First-principles data

With PET-MAD-S 1.6 (machine-learned potential), we obtain for AlBNP [Pmm2, #25] (+2.4% axial strain in the [001] direction) (remark: doubtful: it relaxed to a cell whose proportions differ from the given one's by over 8%) a volume of 11.3 Å³ per atom.
Calculations on RbNbCl6 [R-3] (at 8 GPa) with GAM yield a volume of 22.4 Å³ per atom.
Calculations on PdAs2 [C2/c] with DFT (LDA) yield a volume of 18.9 Å³ per atom. When PdAs2 (Pa-3) is measured, the volume is 17.87 Å³/atom (diffraction).
Calculations on ordered In₀.₅Ga₀.₂₅Al₀.₂₅P [I4̄2m, #121] with DFT (LDA) yield a volume of 22.5 Å³ per atom.
Calculations on BeMg₃SeTe₃ [Cm, #8] with DFT-PBEsol yield a volume of 28.4 Å³ per atom.
With hybrid DFT (HSE06), we obtain for AlGe₂Sb [I4̄2d, #122] a volume of 26.5 Å³ per atom.
Calculations on TiMoReS6 [Cm] with HSE06+D3(BJ) yield a volume of 16.6 Å³ per atom.
With r²SCAN+rVV10, we obtain for Al₄Ca₃Zn₂ [P6̄2m, #189] a volume of 21.5 Å³ per atom.
Calculations on Cd2SnSiAs4 [I-4] with DFT (LDA) yield a volume of 25.0 Å³ per atom.
Calculations on 1T-hafnium disulphide (biaxially strained by +0.75% in the (0001) plane) with r²SCAN+D3(BJ) yield a volume of 22.4 Å³ per atom.
Calculations on Ti3ReAu2 [P4/mmm] with HISS yield a volume of 16.4 Å³ per atom.
Calculations on ordered Hf₀.₅Zr₀.₅As₀.₅P₀.₅ [R3m, #160] with LAK yield a volume of 19.6 Å³ per atom.
Calculations on ordered Cs₀.₅Li₀.₅Cl [P4/nmm, #129] with MACE-MPA-0 (machine-learned potential) yield a volume of 29.6 Å³ per atom.
Calculations on SnGeO4 [I-4m2] (at 15 GPa) with PET-OMAD-S (machine-learned potential) yield a volume of 11.2 Å³ per atom.
Calculations on GeLi₂SSe₂ [Cmc2₁, #36] with HISS yield a volume of 22.4 Å³ per atom.
Calculations on beryllium nitride (Be₃N₂) [P6₃/mmc, #194] with DFT (r2SCAN) yield a volume of 6.8 Å³ per atom. In the lab, Be3N2 (Ia-3) shows a volume of 6.75 Å³/atom (diffraction).
With CHGNet 0.3.0 (machine-learned potential), we obtain for ordered Cd₀.₂Zn₀.₈Se₀.₈Te₀.₂ [R3m, #160] (pressurized to 0.5 GPa) a volume of 25.5 Å³ per atom.
Calculations on barium aluminum tantalate (Ba₂AlTaO₆) [Fm3̄m, #225] (pressurized to 15 GPa) with DFT (r2SCAN) yield a volume of 11.8 Å³ per atom.
Calculations on Br₂CY₂ [R3̄m, #166] with BEEF-vdW yield a volume of 25.0 Å³ per atom.
Calculations on Mo3Ir [Pm-3n] (-2% uniaxial strain along [111]) with hybrid DFT (HSE06) yield a volume of 15.0 Å³ per atom.
Calculations on Al₃As₅BGa [R3m, #160] (biaxially strained by -2.25% in the (0001) plane) with GFN1-xTB (tight binding) yield a volume of 19.8 Å³ per atom.
Calculations on Br₅ClCs₂Pb [I4mm, #107] with PET-OMat-S (machine-learned potential) yield a volume of 39.9 Å³ per atom.
Calculations on tetragonal strontium hafnate (biaxially strained by -0.75% in the (110) plane) with DFT-PBEsol yield a volume of 13.4 Å³ per atom.
Calculations on Cd₂PbRb₂Se₄ [C2/m, #12] (+1% axial strain in the [010] direction) with WC yield a volume of 30.1 Å³ per atom.
Calculations on α-ThSi2-type lanthanum digermanide (+1.5% axial strain in the [001] direction) with HSEsol yield a volume of 23.4 Å³ per atom.
With DFT-PBEsol, we obtain for Be₃HgTe₄ [Amm2, #38] a volume of 25.1 Å³ per atom.
Calculations on NbRu₂Ta₂W [Cmmm, #65] (pressurized to 15 GPa) with r²SCAN+SOC yield a volume of 15.3 Å³ per atom.
Calculations on Cs₅CuO₂Te [P4/mmm, #123] with LDA+U yield a volume of 34.4 Å³ per atom.
With DFT (LDA), we obtain for ordered K₀.₅Na₀.₅AlSi [P4mm, #99] a volume of 21.9 Å³ per atom.
With r²SCAN+SOC, we obtain for ordered Al₀.₅In₀.₅GaNAs [Pm, #6] (biaxially strained by +4.5% in the (001) plane) a volume of 18.3 Å³ per atom.
Calculations on HfS₂Te₂W [P6̄m2, #187] with vdW-DF2 yield a volume of 26.6 Å³ per atom.
With TM, we obtain for As₂CuSr₂Zn [P6̄m2, #187] a volume of 22.6 Å³ per atom.